Task: estimate the DFT (PBE) result for Cr7MoN8 (No. 8) (-0.75% (001) biaxial strain) (remark: doubtful).
Answer: mean atomic volume 8.4 Å3/atom

Task: estimate the DFT (PBEsol) result for rhombohedral indium oxide (-1% (0001) biaxial strain).
Answer: E_strain 2.597 meV/atom and ⟨σ∥⟩ (tension positive) -3.167 GPa

Q: What does WC give for Pb3S2Se (P-3m1)?
A: The theoretical minimum direct band gap is 0.158 eV.

Q: What does DFT (r2SCAN) give for TaMo3S8 (No. 187) (+3% (0001) biaxial strain)?
A: The DOS within ~0.4 eV of EF is 0.178 states/eV per atom.

Q: What does MACE-MPA-0 (machine-learned potential) give for SiSe2 (silicon diselenide) (No. 154)?
A: The elastic stiffness coefficient c44 is 16.35 GPa, the Poisson's ratio (Hill) is 0.242, the longitudinal sound speed in the polycrystalline material is 3.372 km s⁻¹, the polycrystalline shear wave velocity is 1.966 km s⁻¹ and the Debye temperature from elastic constants is 218.2 K.

Q: What does MACE-MPA-0+D3(BJ) (machine-learned potential) give for 3R-molybdenum disulfide (+1.5% (0001) biaxial strain)?
A: The mean atomic volume is 17.9 Å3/atom.
Experiment gives unstrained MoS2 (R3m) a volume of 17.68 Å³/atom (diffraction).

Task: estimate the DFT (PBEsol) result for a 2D sheet of CdI2 (cadmium iodide) (biaxial strain ε∥ = +2%) (remark: without LO-TO splitting).
Answer: highest phonon wavenumber at q = 0 (without LO–TO splitting) 141 cm⁻¹

Task: estimate the HSEsol result for Rh3O4 (No. 227).
Answer: theoretical minimum direct band gap 1.866 eV and largest local spin magnetic moment μ_spin 1.782 μ_B